Crystal; Symmetry; Case; Functional; Remark; Result; experimental value
Sr2Ga3Sn; Fmmm; -; r2SCAN; -; "mass density 5.12 g/cc; energy above the convex hull of competing phases -11 meV atom⁻¹; energy of cohesion 3.19 eV/atom; DOS at the Fermi level 0.23 per eV per atom"; -
OsSe2; Pa-3; -; r2SCAN; -; "elastic shear modulus 118 GPa; Young's modulus 289 GPa"; -
Zn4Te3Se; P-43m; -; r2SCAN+rVV10; -; "κ_lat along the a axis at room temperature from the phonon Boltzmann equation in r2SCAN 13.50 W/mK; r2SCAN lattice thermal conductivity κ_L in the b direction at room temperature from the phonon Boltzmann equation 13.50 W/mK; κ_L along c at room temperature (r2SCAN-BTE) 13.50 W/mK; r2SCAN BTE mean free path Λ_50 at 50% thermal conductivity accumulation at room temperature 215.6 nm; direction-averaged phonon thermal conductivity of the isotopically pure crystal at room temperature from the Boltzmann transport equation with r2SCAN 13.96 W/mK; 4ph scattering rate Γ_4ph normalised by the total rate for heat-carrying modes at room temperature (BTE with r2SCAN force constants) 17.0 %"; -
MoHfSb4; Cm; temperature: 300, mass of: Hf, mass: 96.0; Boltzmann equation in r2SCAN, with Hf's mass set to 96; without scattering by electrons; "average lattice thermal conductivity at room temperature (BTE, r2SCAN) with the atomic mass of one element changed 7.52 W/mK; largest eigenvalue of κ_lat (r2SCAN, phonon BTE, T = 300 K, one element's mass altered) 8.07 W/mK; κ_lat along the lowest-conductivity axis (T = 300 K, BTE, r²SCAN, mass of one atomic species changed) 7.20 W/mK; ratio of maximum to minimum directional lattice thermal conductivity at room temperature from the Boltzmann transport equation with r2SCAN and an altered atomic mass for one element 1.12; isotopically pure average lattice thermal conductivity at room temperature (r2SCAN, BTE, one element's mass changed) 7.61 W/mK; κ_ph,a (300 K, r2SCAN BTE, modified mass for one atomic species) 8.02 W/mK"; -
Cu5Ti; F-43m; -; isotropic Eliashberg theory in r2SCAN; -; isotropic Eliashberg T_c 6.7 K; -
RbHfSe2; R-3m; no spin; r2SCAN+rVV10; -; "mass density 6.78 g/cc; energy of cohesion 4.70 eV/atom; DOS at the Fermi level 0.393 per eV per atom"; -
Zr2P2O12Se; Pc; -; r2SCAN+rVV10; -; atomic volume 14.6 A^3/atom; -
perovskite InBiO3(100) slab; Pna21; -; r2SCAN; -; surface energy σ 0.92 J/m^2; -
CdGeO3; C2/c; -; HSE06; -; magnetic moment 0.00 μ_B/atom; -
InAsS; Pnma; -; rev-vdW-DF2; -; magnetic moment 0.00 μ_B/atom; -
Co2Lu5B6; R-3m; -; r2SCAN, from the optical spectrum; -; Drude plasma energy ħω_p 2.05 eV; -
RuNb4Ta4; R3; spin-orbit: if heavy; Eliashberg theory (on r2SCAN's linear response, with PBEsol's spin-orbit correction); -; "isotropic Eliashberg T_c 2.4 K; anisotropic Eliashberg T_c (r2SCAN, with any spin-orbit correction) 2.5 K; dimensionless e-ph coupling constant 0.59; logarithmic average phonon frequency ω_log in r2SCAN, including any spin-orbit correction 15.3 meV; electronic heat capacity coefficient calculated with r2SCAN, after any correction for spin-orbit interaction 30.71 mJ/(mol K²); clean-limit London penetration depth (r2SCAN, with any spin-orbit correction) 49 nm"; -
molybdenite (MoS2); P63/mmc; -; r2SCAN+rVV10; -; "mass density 4.90 g/cc; energy above the convex hull of competing phases -258 meV atom⁻¹; energy of cohesion 5.04 eV/atom"; density 5.06 g/cm³ (molybdenite), cohesive energy 5.13 eV per atom (heats of formation)
ordered Hf0.75Zr0.25(0001) slab; P63/mmc; -; r2SCAN; -; electron work function 4.39 eV; -
wolframite-type MoNiO4; -; -; r2SCAN+U; -; "mass density 5.70 g/cc; energy above the convex hull of competing phases -65 meV atom⁻¹"; -
Pd5Te; C2/m; -; r2SCAN+rVV10; -; heat of formation -0.21 eV/atom; -
CuLi; Fd-3m; -; r2SCAN; -; ρ_ph(300 K) along the best-conducting direction (r2SCAN, SOC-corrected where applicable) 11.20 μΩ-cm; -
Pr2NBr2F; Ibam; -; optB86b-vdW; -; "mass density 6.17 g/cc; energy above the convex hull of competing phases -61 meV atom⁻¹"; -
NdFe4Sb12; Im-3; -; r2SCAN; 4f moments left out; "largest atomic magnetic moment 1.24 Bohr magnetons; saturation magnetic polarisation J_s 0.00 T; absolute spin polarisation at the Fermi level 0.00 %; energy change from FM to the most stable non-FM ordering -28 meV per magnetic atom"; ordered moment 2.04 μB (filled skutterudite, LaFe4P12-type, for Nd, earlier measurement quoted)
MnCuRbS2; I-4m2; -; r2SCAN; -; "mass density 4.15 g/cc; energy above the convex hull of competing phases -14 meV atom⁻¹; energy of cohesion 3.80 eV/atom"; -
HgAg2SiTe4; I-4; temperature: 300; Boltzmann equation in PBEsol; -; "directionally averaged lattice thermal conductivity κ_l at room temperature from the phonon BTE with PBEsol force constants 0.74 W/mK; smallest principal value of the PBEsol BTE lattice thermal conductivity tensor at room temperature 0.69 W/mK; ratio of highest to lowest directional lattice thermal conductivity at room temperature from the Boltzmann transport equation with PBEsol 1.11; average fractional linewidth Γ/ω at room temperature from the phonon BTE with PBEsol force constants 5.22 %; relative contribution of phonon coherences to the lattice thermal conductivity at room temperature (BTE, PBEsol) 11.59 %"; -
ScMn2O5; Cmcm; -; r2SCAN; -; atomic volume 11.4 A^3/atom; -
Ga3ZnSc3; C2/m; -; r2SCAN; -; magnetic moment 0.09 μ_B/atom; -
Y3GePo2; P-3m1; -; r2SCAN; -; theoretical energy band gap 0.00 eV; -
MoV3O6; R3; -; HSE06, on the structure from r2SCAN+U; -; clamped-ion dielectric permittivity ε(∞) 6.66; -
SnZnSrSe4(110) slab; Ama2; -; r2SCAN+rVV10; -; surface energy σ 0.40 J/m^2; -
In2MgCu2S5; C2221; temperature: 300; Boltzmann equation in r2SCAN; -; "average lattice thermal conductivity at room temperature (r2SCAN) 5.9 W/mK; lattice thermal conductivity along the least conductive direction at room temperature (BTE, r2SCAN) 5.27 W/mK; ratio of largest to smallest principal lattice thermal conductivity at room temperature from the phonon Boltzmann equation at the r²SCAN level 1.20; mean ratio of phonon line width to phonon frequency at room temperature (DFT-BTE, r2SCAN) 2.25 %; coherence fraction κ_C/(κ_P + κ_C) at room temperature from r2SCAN BTE calculations 3.59 %"; -
ordered Mg0.25Zn0.75Te; P-43m; -; r2SCAN; -; lattice thermal conductivity along the most conductive direction at room temperature (BTE, r2SCAN) 11.94 W/mK; -
MgAg2GeS4; Pc; temperature: 900, bands: hse06, carriers: electrons, doping: 19; strained cells' levels (r2SCAN, without spin-orbit coupling); -; electron deformation potential 4.4 eV; -
Cd2SeS; Pna21; -; HSE06; -; heat of formation -0.77 eV/atom; -
ScYSrTe4; P2/m; -; an optimally tuned hybrid (PBE-based, with a spin-orbit correction); -; theoretical energy difference ΔE_g between the smallest direct and fundamental band gaps using the optimally tuned (OT) hybrid 0.00 eV; -
SrCu3As2; C2/m; -; phonons alone in r2SCAN, at 300 K; -; electron MFP at room temperature from r²SCAN 6.1 nm; -